Compound	Space group	System	Theory	Result	experiment
TiTaNb2C4	#119	-	PBEsol	wavenumber of the lowest-lying optical phonon at the Brillouin zone centre (negative if imaginary) 163.3 cm^-1; ab-plane electron-phonon resistivity at 300 K 16.46 μΩ·cm; e-ph resistivity at 300 K (I ∥ c) 23.98 μΩ·cm; total EPC strength λ 0.632; electron mean free path at 300 K 5.016 nm	-
Ca2Pd2Cd	#71	-	PBEsol	θD from elastic constants 248.5 K	-
GeP3	#166	-	PBE+rVV10L	ΔEf -0.03 eV per atom	-
SiC	#156	(0001) biaxial strain, ε = +0.75%	PET-OMat-S (machine-learned potential)	average volume per atom 11.1 Å3/atom	unstrained SiC (R3m): volume 10.36 Å³/atom (diffraction)